Q: What does DFT-r2SCAN give for a (321)-oriented Nb6NiAl surface (Pm-3)?
A: The surface energy is 2.31 J/m2.

Q: What does r2SCAN+U give for MgMn3O4 (P-43m)?
A: The energy of formation is -2.19 eV/atom.

Task: estimate the r2SCAN+U+rVV10 result for SnV2O5 (C2/c).
Answer: net moment 0.50 μB/atom

In the lab, FeInO3 (P63/mmc) shows a volume of 11.67 Å³/atom (296 K, diffraction).
Q: What does DFT-r2SCAN give for hexagonal FeInO3 (P6_3/mmc)?
A: The volume is 11.7 Å³/atom.

Q: What does DFT-r2SCAN give for La3ScGe3 (C2)?
A: The volume is 27.3 Å³/atom.

Task: estimate the HSE06 with spin-orbit coupling result for GeSe2S (Pna2_1).
Answer: computed band gap 2.49 eV

Task: estimate the r2SCAN+rVV10 result for YBiIrO5 (P-1).
Answer: volume 13.0 Å³/atom

Q: What does DFT-r2SCAN give for La3AgO5 (I4_132)?
A: The energy of formation is -3.01 eV/atom.

Q: What does DFT-r2SCAN give for a (100)-oriented NaNi4O8 surface (C2/m)?
A: The surface energy is 0.63 J/m2.

Q: What does DFT-r2SCAN give for HfNbO4 (I41md)?
A: The energy of formation is -3.21 eV/atom.

Task: estimate the r2SCAN+U result for Mg11Mn7Fe2GaRhGe8O40 (R3m).
Answer: largest atomic moment 4.18 μB, magnetisation 0.00 T and lead of parallel spins over the best other order -149 meV per magnetic atom

Q: What does DFT-r2SCAN give for Fe2Co4AlGe (Amm2)?
A: The density is 8.08 g/cm³, the energy above competing phases is 34 meV/atom, the cohesive energy is 4.75 eV/atom and the states at Fermi level is 0.17 per eV per atom.

Q: What does DFT-r2SCAN give for SrCuScF6 (C2/m)?
A: The density is 3.39 g/cm³, the energy above competing phases is 142 meV/atom and the cohesive energy is 5.15 eV/atom.

Task: estimate the r2SCAN+D4 result for La2I3Br2 (P2_1/m) (remark: the magnetic order is undecided).
Answer: net moment 0.00 μB/atom

Task: estimate the the RPA on the volume (on r2SCAN's orbitals) result for CoAl3O6 (R3).
Answer: volume by the RPA 8.63 Å³ per atom

Q: What does r2SCAN+U give for CaAg3VO4 (P-1) (no spin)?
A: The computed band gap is 0.00 eV.

Q: What does r2SCAN+U give for SrBiCoSbO6 (R3)?
A: The largest atomic moment is 2.62 μB, the magnetisation is 0.00 T and the lead of parallel spins over the best other order is -1 meV per magnetic atom.

Experimentally, SnO2 (P42/mnm) has a Young's modulus of 236 GPa (298 K), a shear modulus of 101.67 GPa (rutile, 298 K, Hill average from single-crystal constants, ultrasonic pulse) and a bulk modulus of 211.73 GPa (rutile, 298 K, isothermal, Hill average from single-crystal constants, ultrasonic pulse).
Task: estimate the DFT-HSE06 result for rutile SnO2 (P42/mnm).
Answer: Young's modulus in HSE06 260 GPa, shear modulus in HSE06 101 GPa and bulk modulus 210 GPa

Q: What does DFT-r2SCAN give for ScNiC2 (Amm2)?
A: The density is 5.01 g/cm³, the energy above competing phases is -11 meV/atom, the cohesive energy is 6.36 eV/atom and the states at Fermi level is 0.29 per eV per atom.

Task: estimate the DFT-PBEsol result for ScB (R-3m).
Answer: energy of formation -0.66 eV/atom

Q: What does DFT-r2SCAN give for CuZrO3 (P2_1/c)?
A: The volume is 11.4 Å³/atom.

When Al2O3 (R-3c) is measured, the volume is 8.53 Å³/atom (diffraction).
Q: What does DFT-r2SCAN give for Al2O3 (P4/m)?
A: The volume is 11.1 Å³/atom.

Task: estimate the r2SCAN+rVV10 result for BaGe2NbN5 (R3m).
Answer: volume 13.4 Å³/atom

Task: estimate the DFT-r2SCAN result for Cd8Os3Nb5O28 (R-3m).
Answer: energy of formation -1.93 eV/atom

Q: What does r2SCAN+rVV10 give for chalcopyrite ZnGeSb2?
A: The net moment is 0.00 μB/atom.

Q: What does r2SCAN+U give for NaLi2Cu3Ir2O12 (Pn-3)?
A: The density is 6.74 g/cm³ and the energy above competing phases is 16 meV/atom.

Task: estimate the r2SCAN+rVV10 result for Ca2Bi2(PO4)3Cl (P1).
Answer: energy of formation -2.51 eV/atom

Q: What does r2SCAN+U give for Co2Ti3V(PO4)6 (R3)?
A: The density is 3.35 g/cm³ and the energy above competing phases is 16 meV/atom.

Task: estimate the DFT-r2SCAN result for a (112)-oriented Cs4Sb2IBrCl10 surface (Cmmm).
Answer: surface energy 0.08 J/m2

Q: What does DFT-r2SCAN give for Yb3Mg2Si3 (Cmcm)?
A: The volume is 22.0 Å³/atom.

Q: What does r2SCAN+U give for Fe5Ga2O10 (C2)?
A: The energy of formation is -1.79 eV/atom.

Task: estimate the DFT-r2SCAN result for a (10-11)-oriented BeMoN2 surface (R3m) (remark: may be polar).
Answer: surface energy 2.43 J/m2